{"compound": "calcium yttrium selenide Ca4YSe5", "space_group": "I4/mmm, #139", "method": "r2SCAN", "net transport spin polarization along the majority-spin direction [%]": 0.00, "smallest principal plasma frequency [eV]": 0.81, "maximum plasma frequency over all directions [eV]": 3.07, "ρλ [10⁻¹⁶ Ω m²]": 49.8, "product of bulk resistivity and mean free path along the most favourable axis [10⁻¹⁶ Ω m²]": 34.9, "ρλ along the worst axis [10⁻¹⁶ Ω m²]": 334.9}
{"compound": "BaTi2O5 (BT2)", "space_group": "C2, #5", "method": "HSE06", "theoretical Eg (direct) [eV]": 4.32, "bandgap calculated with spin–orbit coupling (SOC) [eV]": 3.80, "theoretical density [g/cc]": 5.11, "energy relative to the most stable decomposition products [meV/atom]": 18, "expt.": "band gap = 3.4 eV (single crystal, optical absorption edge), density = 5.2 g/cm³ (monoclinic, single crystal)"}
{"compound": "SrMo5O8", "space_group": "P21/c", "method": "DD-r²SCANH with spin-orbit coupling", "theoretical electronic band gap [eV]": 0.6}
{"compound": "niobium boride Nb3B2", "space_group": "P4/mbm, #127", "method": "r2SCAN", "hyperbolic bandwidth [eV]": 0.00, "CIE L*": 78.4, "smallest eigenvalue of the plasma frequency tensor [eV]": 4.25, "principal plasma energy ratio ħω_p,mid/ħω_p,max": 0.78, "visible light transmittance of a film 200 nm thick [%]": 0.00, "plasmonic FOM (−Re ε/Im ε) at 555 nm": 0.00}
{"compound": "UHfNb2C4", "space_group": "R3m", "method": "r2SCAN", "volume [A^3/atom]": 12}
{"compound": "Hf2(CN2)N2", "space_group": "P-3m1, #164", "method": "r²SCAN+rVV10", "maximum acousto-optic figure of merit M2 for longitudinal waves [10⁻¹⁵ s³/kg]": 3.46, "maximum Brillouin figure of merit n⁷p²/(ρv) [10⁻⁹ m² s/kg]": 593, "mean refractive index change per unit pressure [10⁻³ per GPa]": 2.30}
{"compound": "barium copper oxide BaCu3O4", "space_group": "Cmmm, #65", "method": "r²SCAN+U", "volume [A^3/atom]": 15, "expt.": "volume = 14.80 Å³/atom (diffraction)"}
{"compound": "zinc molybdenum oxide ZnMoO2", "space_group": "C2/m, #12", "system": "carriers: both", "method": "HSE06", "remark": "without spin-orbit coupling", "effective mass m* of electrons along the axis of smallest mass from the HSE06 hybrid functional [m₀]": 0.36, "HSE06 electron effective mass along the heaviest direction [m₀]": 0.51, "assured conduction-band density of states effective mass at the HSE06 level [m₀]": 0.42, "HSE06 Fermi surface complexity factor for electrons": 1, "assured Fermi surface complexity factor for electrons from HSE06": 1, "smallest HSE06-calculated vertical energy difference between the electron band and the next band near the CB edge [eV]": 1.83}
{"compound": "intermetallic Y12Pd6Al", "space_group": "Im-3, #204", "method": "r²SCAN, with independent particles", "365 nm k value of the film": 2.07, "film RI at 365 nm": 1.71}
{"compound": "4Hb-tantalum disulphide", "space_group": "P6_3/mmc, #194", "method": "r²SCAN, intrinsic part, bands filled at 300 K", "unconventional spin Hall conductivity (r²SCAN, spin polarisation along the spin flow) [ħ/e S/cm]": 25, "r2SCAN SHC [ħ/e S/cm]": -26}
{"compound": "CuGaTeS", "space_group": "Cc", "method": "r²SCANh", "remark": "without LO-TO splitting", "highest Γ-point phonon frequency [cm-1]": 329}
{"compound": "cesium yttrium mercury selenide CsYHgSe3", "space_group": "Cmcm, #63", "method": "r2SCAN", "mean sound velocity (Debye average) [km s⁻¹]": 1.80, "highest acoustic velocity v_max over all propagation directions [km s⁻¹]": 3.66, "minimum acoustic velocity v_min over all propagation directions [km s⁻¹]": 1.27, "longitudinal acoustic impedance of the polycrystalline aggregate [MRayl]": 16.3, "minimum lattice thermal conductivity at 300 K (Cahill model) [W/(m K)]": 0.33}
{"compound": "Rb3Y(BO3)2", "space_group": "Pnnm, #58", "method": "r²SCAN+rVV10", "total magnetic moment per atom [μB/atom]": 0.0}
{"compound": "AgZn2AlTe4", "space_group": "I-42m", "method": "r²SCAN, at 300 K with vibrations", "equilibrium volume at 300 K (r2SCAN + phonons) [A^3/atom]": 29.90}
{"compound": "intermetallic NbVCo", "space_group": "Amm2, #38", "method": "r2SCAN", "principal plasma energy ratio ħω_p,mid/ħω_p,max": 0.99, "solar absorption efficiency of a flat surface [%]": 36, "visible light transmittance of a film 200 nm thick [%]": 0.00, "plasmonic FOM (−Re ε/Im ε) at 555 nm": 0.06, "optical reflectance for 555 nm light [%]": 61, "ΔR between polarizations at 555 nm [points]": 2}
{"compound": "Mg2ZnSeS2", "space_group": "Cmc2_1, #36", "method": "DD-RSH-CAM with spin-orbit coupling", "theoretical electronic band gap [eV]": 4.6}
{"compound": "lanthanum bismuth telluride La4Bi3Te", "space_group": "I4/mmm, #139", "method": "Meep, on r²SCAN+rVV10", "WGP extinction ratio at 193 nm [dB]": 16.8, "transmission of the wire grid at 193 nm [%]": 30}
{"compound": "CaBi2O6", "space_group": "P-31m", "method": "HSE06", "volume [A^3/atom]": 15}
{"compound": "cadmium iron oxide spinel ferrite", "method": "r2SCAN", "total magnetic moment per atom [μB/atom]": 0.0}
{"compound": "barium tungsten nitride BaWN3", "space_group": "P2_1/c, #14", "method": "HSE06", "maximum directional lattice thermal conductivity κ_lat at T = 300 K (BTE with HSE06 force constants) [W/(m K)]": 3.09}
{"compound": "strontium zinc oxide SrZn2O3", "space_group": "Cmc2_1, #36", "method": "PBEsol", "theoretical density [g/cc]": 5.26, "energy relative to the most stable decomposition products [meV/atom]": 18}
{"compound": "strontium calcium oxide SrCa2O3", "space_group": "P-3m1, #164", "system": "temperature: 500", "method": "r2SCAN", "LTC in the direction of easiest heat flow at 500 K from the phonon Boltzmann equation at the r2SCAN level [W/(m K)]": 5.44, "r2SCAN-BTE orientationally averaged lattice thermal conductivity at 500 K in the isotopically pure limit [W/(m K)]": 5.24, "four-phonon (4ph) share of scattering among the phonons responsible for heat transport at 500 K from the Peierls–Boltzmann equation in r2SCAN [%]": 10.5, "phonon MFP at 50% of cumulative κL at 500 K from the Boltzmann transport equation with r2SCAN [nm]": 15.9, "κ_lat along the a axis at 500 K from the phonon Boltzmann equation in r2SCAN [W/(m K)]": 5.44, "κL along b at 500 K (r2SCAN, phonon BTE) [W/(m K)]": 5.44}
{"compound": "magnesium indium sulfide Mg2In2S5", "space_group": "P-3m1, #164", "method": "Boltzmann equation in r²SCAN+rVV10", "off-diagonal fraction κOD/κL at 300 K (BTE, r2SCAN) [%]": 3.07, "κL anisotropy (max/min) at 300 K from the r²SCAN phonon BTE": 5.91, "minimum principal component of κph(300 K) from the BTE at the r²SCAN level [W/(m K)]": 1.34, "r2SCAN Boltzmann-equation mean phonon linewidth relative to frequency at 300 K [%]": 2.45, "r2SCAN orientation-averaged lattice thermal conductivity κ_lat at T = 300 K (dispersion included for layered and chain crystals) [W/(m K)]": 5.72}
{"compound": "strontium phosphide Sr3P4", "space_group": "Fdd2, #43", "method": "perturbation theory (r²SCAN)", "electronic contribution to the dielectric constant as entered in AMSET": 8.3}